Calculated properties

[MACE-MPA-0 (machine-learned potential)] orthorhombic NbRuCoAg (Pmmm) (remark: doubtful: it relaxed to a cell whose proportions differ from the given one's by over 8%; without LO-TO splitting): highest zone-center phonon = 232 cm⁻¹
[GGA-PBEsol] SnGe (I-4m2): density of states within about 0.2 eV of the Fermi level = 0.427 states/eV per atom, mean Fermi velocity = 12.61 10⁵ m/s
[MACE-MPA-0 (machine-learned potential)] orthorhombic GaAlPAs (Pmm2): volume = 22.1 Å³ per atom
[PET-MAD-S 1.6 (machine-learned potential)] fcc titanium: volume = 17.7 Å³ per atom; vs lab value: Ti (P63/mmc): volume = 17.66 Å³/atom (diffraction)
[GGA-PBEsol] cubic YHF (F-43m), 12 GPa (remark: without LO-TO splitting): highest zone-center phonon = 1087 cm⁻¹
[DFT-LDA] orthorhombic NbRe₅ (Cmmm): formation energy = 0.14 eV per atom
[PET-MAD-S 1.6+D3(BJ) (machine-learned potential)] trigonal Ga₄Te₂SeS (P3m1): elastic constant C44 = 10.59 GPa
[GGA-PBE] Ag3Sn (P-6m2), at 7.5 GPa: density of states within about 0.2 eV of the Fermi level = 0.255 states/eV per atom, mean Fermi velocity = 12.43 10⁵ m/s
[GGA-PBEsol] lanthanum diiodide (LaI₂), 2D sheet: formation energy = -1.66 eV per atom
[HSE06+D3(BJ)] rhombohedral CdZnSi₂O₆ (R3): calculated band gap = 4.52 eV
[optB88-vdW] trigonal Hf₃S₄Se₂ (P-3m1): hole mass (harmonic mean over directions) = 0.314 m_e
[HSE06@PBE] ZrPtS₄, 2D sheet, -1% in-plane uniaxial strain perpendicular to the shortest lattice vector: ionization energy = 6.30 eV